DFT results

Q: What does DFT (r2SCAN) give for TlGd(PO₄)₂ (I4̄m2, no. 119)?
A: The mean Gd spin moment together with the spin it induces in its surroundings is 7 μB.

Task: estimate the DFT (r2SCAN) result for ZrMnNi₆ (P4/mmm, no. 123).
Answer: Zr 4d PDOS per atom integrated over occupied states 3.3, occupied Zr 4d band center relative to the Fermi level -3.14 eV, Mn 3d PDOS per atom integrated over occupied states 5.7, occupied Mn 3d band center relative to the Fermi level -2.67 eV, Ni 3d PDOS per atom integrated over occupied states 8.8 and occupied Ni 3d band center relative to the Fermi level -2.09 eV

Q: What does DFT (r2SCAN) give for Y₃Cu₂In₉ (Immm, no. 71)?
A: The In 5p PDOS per atom integrated over occupied states is 2.2 and the occupied In 5p band center relative to the Fermi level is -3.33 eV.

Task: estimate the DFT (r2SCAN) result for Sr2RuGa2 (C2/m).
Answer: bulk modulus B0 39 GPa

Task: estimate the DFT (r2SCAN) result for Y₃Cu₆Sn₅ (Immm, no. 71).
Answer: calculated band gap including spin-orbit coupling 0.00 eV

Task: estimate the r2SCAN+U shifted to the HSE06 gap result for Fe₁₂O₁₃ (P1, no. 1).
Answer: calculated onset energy in excess of the band gap Eg 0.02 eV, lowest photon energy with direct absorption coefficient α_dir ≥ 10 μm⁻¹ 2.38 eV, α at 589 nm (direct transitions only) 6.1 per μm and ideal solar conversion efficiency of a 0.5 micron thick PV cell without phonon-assisted absorption 21.8 %

Task: estimate the r2SCAN+rVV10 result for PbGd₂Br₂ (P3̄m1, no. 164).
Answer: m*_DOS (electrons) 1.1 m₀, CB effective density of states at 300 K 3e+19 cm⁻³, CB1–CB2 separation within the CBM spin channel 0.75 eV, mh* 0.93 m₀, hole density-of-states effective mass 2.2 m₀ and hole effective density of states (Nv) at 300 K 8.1e+19 cm⁻³

Task: estimate the r2SCAN+rVV10 result for K3MgBr5 (I4/mcm).
Answer: formation energy relative to the convex hull 33 meV per atom, energy of cohesion 3.20 eV atom⁻¹ and density ρ 3.15 g/cm³

Q: What does r2SCAN+U give for Cs₂Ca₂NpO₆ (C2/m, no. 12)?
A: The modulus of the Np atomic spin moment with SO coupling is 0.99 μB and the total spin magnetic moment with spin-orbit coupling is 0.94 μB per formula unit.

Q: What does r2SCAN+rVV10 give for EuAg₂SiSe₄ (I222, no. 23)?
A: The valence-band separation Ev1 − Ev2 within the VBM spin channel is 0.00 eV.

Task: estimate the r2SCAN+rVV10 result for Na2HgOCl2 (Cmcm).
Answer: calculated direct gap Eg,dir with spin-orbit coupling included 3.57 eV

Task: estimate the DFT (r2SCAN) result for Nb₁₄WIn (P4/mmm, no. 123).
Answer: unscreened intraband plasma energy 5.11 eV, lowest plasmon energy 20.90 eV, negative of the ratio of the real to the imaginary part of the permittivity at 633 nm 0.48, fraction of incident sunlight absorbed by an opaque specimen 32 %, visible transmittance T_vis at a film thickness of 10 nm 21 % and width of the hyperbolic frequency range 0.00 eV

Q: What does DFT (r2SCAN) give for Co₂RuIr (I4̄m2, no. 119)?
A: The mean Bader charge on cobalt atoms is 0.31 e, the mean Bader charge on ruthenium atoms is 0.00 e and the mean Bader charge on iridium atoms is -0.61 e.

Task: estimate the DFT (r2SCAN) result for PaFeNiH₆ (P6̄m2, no. 187).
Answer: Fe–H nearest-neighbor distance 1.64 Å, Ni–H nearest-neighbor distance 1.66 Å and Pa–H nearest-neighbor distance 2.39 Å

Q: What does r2SCAN + SOC give for CaSbO₂I (Cmcm, no. 63)?
A: The spin-splitting energy ΔE (VB) is 0.00 meV, the α (VB spin splitting) is 0.00 eV Å, the spin-orbit-induced spin splitting in the conduction band is 0.00 meV and the spin-splitting coefficient αCB is 0.00 eV Å.

Q: What does r2SCAN+rVV10 give for MnSnTe₂ (R3̄m, no. 166)?
A: The calculated band gap Eg is 0.00 eV.

Task: estimate the DFT (r2SCAN) result for CaTiNi2 (P4/mmm).
Answer: λ_dip (reflectance) 430 nm and R_min at the reflectivity dip 37 %

Q: What does DFT (r2SCAN) give for ordered YMg₀.₂Zn₀.₈ (P4/mmm, no. 123)?
A: The unscreened intraband plasma energy is 3.16 eV, the lowest principal unscreened plasma frequency is 2.77 eV, the lowest plasmon energy is 12.49 eV, the fraction of incident sunlight absorbed by an opaque specimen is 46 %, the visible transmittance T_vis at a film thickness of 10 nm is 26 % and the width of the hyperbolic frequency range is 0.00 eV.

Task: estimate the r2SCAN+rVV10 shifted to the HSE06 gap result for CsZn2InCl8 (R-3).
Answer: lowest photon energy with direct absorption coefficient α_dir ≥ 1 μm⁻¹ 4.11 eV, calculated onset energy in excess of the band gap Eg 0.17 eV, lowest photon energy with direct absorption coefficient α_dir ≥ 10 μm⁻¹ 4.94 eV, α at 589 nm (direct transitions only) 0.00 per μm and ideal solar conversion efficiency of a 0.5 micron thick PV cell without phonon-assisted absorption 0.0 %

Q: What does DFT (r2SCAN) give for PrPt₂B₂C (I4/mmm, no. 139) (remark: metallic, and in good metals electrons carry most of the heat)?
A: The ratio of bulk modulus to shear modulus is 2.44, the longitudinal wave velocity is 5.23 km/s, the transverse wave speed cT is 2.69 km/s, the Debye velocity is 3.01 km/s, the θ_Debye is 378 K and the theoretical minimum κL is 1.0 W/m·K.

Task: estimate the r2SCAN+U result for Mn₂(AsO₄)(OH) (Pnnm, no. 58).
Answer: net magnetic moment μ 0.00 μ_B/atom

Q: What does DFT (r2SCAN) give for Nd2O3 (Ia-3) (remark: 4f levels left out)?
A: The bandgap pressure coefficient αP is 24.5 meV/GPa, the calculated volumetric deformation potential of the energy gap is -3.26 eV, the calculated direct-gap volume deformation potential aV is -3.42 eV and the bulk modulus is 133 GPa.
Measurements on Nd2O3 (P-3m1) find a bulk modulus of 142 GPa (XRD under pressure).

Q: What does r2SCAN+rVV10 give for C₁₂H₂₈B₁₀Si₂ (C2/m, no. 12)?
A: The H 1s PDOS per atom integrated over occupied states is 0.8 and the centre of gravity of the occupied H 1s states with respect to the top of the valence band is -4.24 eV.

Q: What does DFT (r2SCAN) give for Mg₂Zn₁₇ (R3̄m, no. 166)?
A: The interband ε2 at 0.5 eV is 189, the interband ε2 at 0.75 eV is 99, the interband ε2 at 1 eV is 62, the interband ε2 at 1.25 eV is 45, the interband ε2 at 1.5 eV is 46 and the interband ε2 at 2 eV is 33.